First-principles data

HSE06 hybrid DFT predicts that the (010) surface of Cu3Nb2O8 (space group P-1) (4.8 Å film) (remark: not the ground state) has an electron affinity χ of 6.07 eV.

MACE-MPA-0 (machine-learned potential) predicts that a neutral vacancy on the C sublattice (2-fold site) in calcium squarate (CaC$_{4}$O$_{4}$) (space group I4$_{1}$/amd, No. 141) (36-atom cell, from the pure elements) has an E$_{form}$ of 0.95 eV.

HSE06 hybrid DFT gives the Ga$_{2}$Co (100) surface (space group I4/mmm, No. 139) (5.9 Å film) a N(E) within ~0.2 eV of E$_{F}$ of 0.388 states/eV per atom.

r2SCAN meta-GGA predicts that Na substituting for Zr (site 1 of 2) in HfZr4Co5 (space group P4/mmm) (1 in 16) has a N(E) within ~0.4 eV of E$_{F}$ of 0.509 states/eV per atom and a near-E$_{F}$ spin polarization of 56.63 %.

r2SCAN meta-GGA predicts that ordered Cs$_{0.5}$K$_{0.5}$TiO$_{6}$I (space group C2, No. 5) (remark: doubtful) has a ΔE$_{f}$ of -1.74 eV atom⁻¹.

DFT (PBEsol) gives V2GaSi3 (space group Fdd2) a volume per atom of 14.7 Å^3/atom.

DFT (PBEsol) gives ordered ZrPdCuGa$_{0.5}$Al$_{0.25}$In$_{0.25}$ (space group I$\bar{4}$2m, No. 121) a ΔE$_{f}$ of -0.56 eV atom⁻¹.

r2SCAN meta-GGA gives Y incorporated on the La sublattice in Zn$_{2}$Ir$_{2}$LaB (space group P4/mmm, No. 123) (1 in 4) a lattice constant a of 4.136 angstrom, a c-axis lattice parameter of 5.687 angstrom, an average nearest-neighbor distance at the 18-coordinate dopant site of 3.275 angstrom and a ΔV$_{atom}$/V$_{atom}$ of -1.329 %.

PBEsol+DMFT predicts that W incorporated on the Mo sublattice in A15 Mo$_{3}$Ge (16.7% W) has a largest screened d-shell local moment in the paramagnetic phase of 0.056 μB and a largest equal-time local magnetic moment of any d shell of 1.746 μB.

HSE06 hybrid DFT gives Ru incorporated on the Fe sublattice in Pd$_{3}$Fe (space group P6$_{3}$/mmc, No. 194) (1 in 6) (remark: doubtful: it includes the strain energy of another functional's geometry) a substitution energy E$_{sub}$ of 1.28 eV.

HSE06 hybrid DFT predicts that the neutral Cu interstitial in Tl$_{2}$LaP$_{2}$S$_{7}$ (space group C2/m, No. 12) (24-atom cell) has a calculated largest spacing between adjacent energy levels near the Fermi level of 2.530 eV and a calculated occupied-unoccupied gap of 0.000 eV.

HLE17 predicts that Pt8SeS7 (space group P1) has an average electron effective mass of 0.53 mₑ.

r2SCAN meta-GGA predicts that the Rh$_{3}$ScY$_{2}$ (100) surface (space group Cmmm, No. 65) (9.4 Å film) (remark: doubtful) has a N(E) within ~0.2 eV of E$_{F}$ of 0.591 states/eV per atom.

DFT (PBEsol) gives the Sn$_{4}$Cu (101) surface (space group P4/nbm, No. 125) (6.4 Å film) a surface energy of 0.53 J/m².

r2SCAN meta-GGA predicts that zirconium dodecaboride (ZrB$_{12}$) (space group Fm$\bar{3}$m, No. 225) has a volume per atom of 7.8 Å^3/atom. Experiment gives it a volume of 7.81 Å³/atom (140 K, diffraction).

LDA (VWN) gives the NbTa$_{2}$ (10$\bar{1}$0) surface (space group P$\bar{3}$m1, No. 164) (12.0 Å film) a N(E) within ~0.2 eV of E$_{F}$ of 1.484 states/eV per atom.